Computed values

When Ti$_{2}$ZrSe$_{5}$Te in P3m1, trigonal (+1.5% (0001) biaxial strain) is calculated with optPBE-vdW (remark: doubtful: the average over energy may be far from the value at the Fermi level itself, and can even change the other way), the N(E) within ~0.2 eV of E$_{F}$ is 0.277 states/eV per atom.
When Rh$_{3}$Pt$_{4}$ in Immm, orthorhombic (under uniaxial strain of +1.2% in the [001] direction) is calculated with PET-MAD-S 1.6 (machine-learned potential), the volume is 14.7 Å3/atom.
When AlSbSe in P2$_{1}$/m, monoclinic (fixed AlAsSe cell) is calculated with rev-vdW-DF2, the conduction-band effective mass is 0.61 m₀.
We ran r2SCAN+SOC on CoIr$_{3}$ in Pm-3m, cubic and found that its N(E) within ~0.2 eV of E$_{F}$ is 1.324 states/eV per atom.
We ran GAM on Ba$_{2}$RuMgN in P4/mmm, tetragonal and found that its N(E) within ~0.2 eV of E$_{F}$ is 0.659 states/eV per atom, its shear modulus (VRH average) is 23.06 GPa, its modulus of elasticity (Hill average) is 59.35 GPa, its elastic constant C$_{11}$ is 81.83 GPa, its elastic constant C$_{12}$ is 1.47 GPa and its elastic constant C$_{13}$ is 26.28 GPa.
When AuIn$_{2}$ in Pnma, orthorhombic (-2% (001) biaxial strain) is calculated with PET-MAD-S 1.6 (machine-learned potential), the E(ε) − E(0) is 3.943 meV atom⁻¹ and the ⟨σ$_{∥}$⟩ (tension positive) is -1.459 GPa.
We ran WC on CaSn2Te3 in Immm (remark: doubtful: it includes the strain energy of another functional's geometry) and found that its ΔE$_{f}$ is -0.71 eV per atom.
In the lab, Be3N2 (Ia-3) shows a band gap of 3.8 eV (film, ellipsometry). When beta-triberyllium dinitride (+3% (0001) biaxial strain) is calculated with PBEsol+D3(BJ), the calculated energy band gap is 4.46 eV.
When V$_{2}$WFe in Fm-3m, cubic is calculated with RPA@r2SCAN, the ΔE$_{f}$ is -0.05 eV per atom.
When C$_{3}$Se$_{8}$ in P-1, triclinic is calculated with HSEsol, the conduction-band effective mass is 1.89 m₀.
We ran r2SCAN+D3(BJ) on ordered In$_{0.25}$Ga$_{0.75}$S in R3m, rhombohedral and found that its a is 3.651 angstrom, its unit-cell edge length c is 47.11 angstrom, its calculated density is 4.143 g/cm³, its mean NN distance is 2.380 angstrom, its minimum first-shell coordination distance d$_{min}$ of Ga is 2.346 angstrom and its distance from Ga to its farthest first-shell neighbor is 2.613 angstrom.
We ran r2SCAN+D3(BJ) on SeBr$_{3}$ in Cm, monoclinic and found that its volume is 31.4 Å3/atom.
We ran DFT (r2SCAN) on Na$_{2}$Ba$_{2}$UO$_{2}$S$_{4}$ in P-1, triclinic (+4.5% biaxial strain in (001), no Poisson relaxation) (remark: without LO-TO splitting) and found that its highest-frequency Γ mode without LO–TO splitting is 667 cm^-1.
When Ag$_{2}$NiSn in P4/nmm, tetragonal is calculated with vdW-DF-C09, the volume is 16.5 Å3/atom.
We ran MS1 on ZnV$_{2}$O$_{4}$ in R3m, rhombohedral (FM state) (remark: doubtful: it includes the strain energy of another functional's geometry) and found that its ΔE$_{f}$ is -2.12 eV per atom.
When ordered SnSe$_{0.75}$Te$_{0.25}$ in Cmmm, orthorhombic (-2.4% (010) biaxial strain) is calculated with DFT (PBEsol), the calculated energy band gap is 0.00 eV.
When TiNbC in P-3m1, trigonal (P-3m1 chemical order, 12% hetero-pairs) is calculated with r2SCAN+rVV10, the N(E) within ~0.4 eV of E$_{F}$ is 0.673 states/eV per atom.
We ran MS2 on AgRu in R-3m, rhombohedral and found that its volume is 14.9 Å3/atom.
When YGaSn in P6/mmm, hexagonal is calculated with DFT (PBEsol), the calculated density is 6.695 g/cm³, the mean NN distance is 2.945 angstrom, the a is 4.837 angstrom, the unit-cell edge length c is 6.789 angstrom and the Y-site bond length averaged over the 14 nearest neighbours is 3.286 angstrom.
We ran DFT (LDA) on Al$_{5}$GaP$_{5}$As in Pmm2, orthorhombic (remark: doubtful) and found that its conduction-band effective mass is 0.32 m₀.
We ran PET-MAD-S 1.6 (machine-learned potential) on FrK$_{2}$Cu$_{3}$Sb$_{2}$ in R-3m, rhombohedral and found that its elastic constant C$_{44}$ is 16.09 GPa, its Poisson's ratio from the Hill-averaged bulk and shear moduli is 0.293, its aggregate compressional wave velocity V$_{P}$ is 2.699 km/s, its transverse acoustic velocity v$_{T}$ in polycrystalline form is 1.460 km/s and its Debye temperature from elastic constants is 154.8 K.
When Cu$_{2}$HfTe$_{3}$ in Imm2, orthorhombic is calculated with DFT (r2SCAN), the conduction-band effective mass is 0.71 m₀.
We ran v2-sregTM on BiVF$_{6}$ in Fm-3m, cubic and found that its magnetic moment per atom is 0.25 Bohr magnetons per atom.
When Nb5Te4 in I4/m (+1.12% shear strain between [001] and [100]) is calculated with DFT (PBEsol), the N(E) within ~0.2 eV of E$_{F}$ is 0.585 states/eV per atom, the E(ε) − E(0) is 0.567 meV atom⁻¹ and the shear stress is 0.767 GPa.
When ZnHg4Se2Te3 in Cm is calculated with PET-MAD-S 1.6 (machine-learned potential), the ΔE$_{f}$ is -0.31 eV per atom.
We ran PBE+U on GdIrC$_{2}$ in Pnma, orthorhombic and found that its largest local magnetic moment (spin contribution) is 6.880 μB.
We ran SCAN on LaY$_{4}$AlO$_{9}$ in Cm, monoclinic and found that its calculated energy band gap is 4.19 eV.
When Ru$_{4}$CoIr$_{7}$ in C2, monoclinic (under uniaxial strain of -2.4% in the [010] direction) is calculated with OFR2, the N(E) within ~0.4 eV of E$_{F}$ is 0.981 states/eV per atom.
We ran PET-OMat-S (machine-learned potential) on La$_{3}$Pb$_{7}$ in Cmmm, orthorhombic and found that its ΔE$_{f}$ is -0.47 eV per atom.
When tantalum disulphide (TaS$_{2}$) in R-3m, rhombohedral (P = 2 GPa) is calculated with MGGAC, the spectral reflectance at 589 nm is 37.96 %, the real refractive index (589 nm) is 2.063, the imaginary part of the refractive index at 589 nm is 1.980, the real refractive index (193 nm) is 2.810 and the imaginary part of the refractive index at 193 nm is 1.627.
When Nb$_{3}$Si$_{2}$ in P4/mbm, tetragonal is calculated with DFT (LDA) (remark: doubtful: the average over energy may be far from the value at the Fermi level itself, and can even change the other way), the N(E) within ~0.2 eV of E$_{F}$ is 0.701 states/eV per atom.
We ran vdW-DF-cx on Ta4P5 in I4/m and found that its N(E) within ~0.2 eV of E$_{F}$ is 0.478 states/eV per atom.